Calculated properties

According to PBE+rVV10L, wurtzite ZnSe (space group P63mc) (-1% biaxial strain in the (0001) plane) has a calculated energy band gap of 1.36 eV. Measurements on unstrained ZnSe (wurtzite, P63mc) find a band gap of 2.8 eV (0 K, direct). At the rSCAN level, Ti4Co7Ge3Si3 (space group #160) (remark: doubtful: it includes the strain energy of another functional's geometry) shows a ΔH_f of -0.57 eV/atom. According to mBJ, GaSc2In2N5 (space group R3m) (remark: doubtful) has a hole conductivity effective mass (directional harmonic mean) of 0.550 m₀. At the MACE-MPA-0 (machine-learned potential) level, MnPd5Ni6 (space group P4/mmm) shows a ΔH_f of 0.01 eV/atom. At the DFT (PBE) level, Fe4Ti2Mn2Ge7 (space group #139) shows a maximum spin magnetic moment on a single atom of 3.240 μ_B. According to B3LYP, rutile (titania) (under biaxial strain of +1.5% in the (001) plane, other dimensions fixed) has a calculated energy band gap of 3.63 eV. In the lab, unstrained TiO2 (rutile, P42/mnm) shows a band gap of 3.1 eV (nominal reported gap). According to optB88-vdW, SnGe3O8 (space group #3) (-2% uniaxial strain parallel to [001]) has a strain energy of 3.573 meV atom⁻¹ and a σ_uniaxial (tensile > 0) of -5.610 GPa. According to DFT (PBEsol), rock-salt ScS (space group Fm-3m) has an elastic modulus C44 of 36.38 GPa, a VRH Poisson's ratio of 0.270, a longitudinal wave speed c_L in a polycrystal of 7.175 km/s, a transverse elastic wave velocity in the polycrystal of 4.029 km/s and a θ_D^el of 518.9 K. According to PET-MAD-S 1.6 (machine-learned potential), yttrium hexaboride (space group #221) (keeping the LaB6 lattice) has a lowest optical phonon frequency at Γ (imaginary shown as negative) of -73.92 cm⁻¹. According to DFT (PBE), MoReP2 (space group P-3m1) has a DOS near E_F (about ±0.2 eV) of 0.482 states/eV per atom, a G_Hill of 126.6 GPa, a Young's modulus E in the Hill approximation of 321.5 GPa, an elastic modulus C11 of 320.6 GPa, an elastic modulus C12 of 148.6 GPa and an elastic modulus C13 of 186.7 GPa. At the DFT (PBE) level, VGe2Sb (space group #160) shows a DOS near E_F (about ±0.2 eV) of 0.800 states/eV per atom and an average electron speed at the Fermi level of 2.337 10⁵ m/s. According to r²SCAN+rVV10, Ge2SbGaTe5 (space group #156) has a volume of 28.2 Å^3/atom. According to r²SCAN+D3(BJ), CSiO4 (space group #187) has a calculated E_g^dir of 6.168 eV. According to MACE-MPA-0 (machine-learned potential), LiIn3 (space group #221) has a longitudinal wave speed c_L in a polycrystal of 2.898 km/s, a transverse elastic wave velocity in the polycrystal of 1.382 km/s and a θ_D^el of 160.8 K. According to DFT (PBEsol), CoAg2Cu2 (space group #160) (biaxial ε_∥ = +1.5%, (0001) plane) has a relative change in the (0001) interplanar spacing of -1.204 %. At the DFT (PBEsol) level, Hf2TiSnO8 (space group #71) (-0.75% uniaxial strain parallel to [010]) shows a hole conductivity effective mass (directional harmonic mean) of 1.795 m₀, a strain energy of 0.834 meV atom⁻¹ and a σ_uniaxial (tensile > 0) of -2.687 GPa. According to DFT (PBE), Heusler Ni2MnSn has a length of lattice vector a of 6.059 Å, a volumetric mass density of 8.690 g/cc and a mean distance to the closest neighbouring atom of 2.624 Å. As measured, it has a = 6.06 Å (diffraction). At the DFT (PBE) level, HfNi3B4 (space group P63/m) shows a magnetic moment per atom of 0.00 Bohr magnetons per atom. At the PET-OMAD-S (machine-learned potential) level, W2Si3C5 (space group #119) shows an elastic modulus C44 of 23.43 GPa, a VRH Poisson's ratio of 0.395, a longitudinal wave speed c_L in a polycrystal of 6.296 km/s, a transverse elastic wave velocity in the polycrystal of 2.628 km/s and a θ_D^el of 394.3 K. According to PBE+D3, aluminium (remark: doubtful) has an average electron speed at the Fermi level of 14.48 10⁵ m/s. At the DFT (PBE) level, L12 Au3Ni (space group Pm-3m) (at 6 GPa) (remark: without LO-TO splitting) shows a highest optical phonon frequency at Γ of 178 cm⁻¹. At the DFT (PBE) level, KBaI3 (space group P4/mbm) shows a lowest optical phonon frequency at Γ (imaginary shown as negative) of -35.72 cm⁻¹. According to DFT-LDA, Au3AgIn (space group #156) (biaxial ε_∥ = +2%, (0001) plane) has a relative change in the (0001) interplanar spacing of -1.684 %. At the DFT-LDA level, Pb4C3Ge (space group #160) shows a DOS near E_F (about ±0.2 eV) of 0.195 states/eV per atom.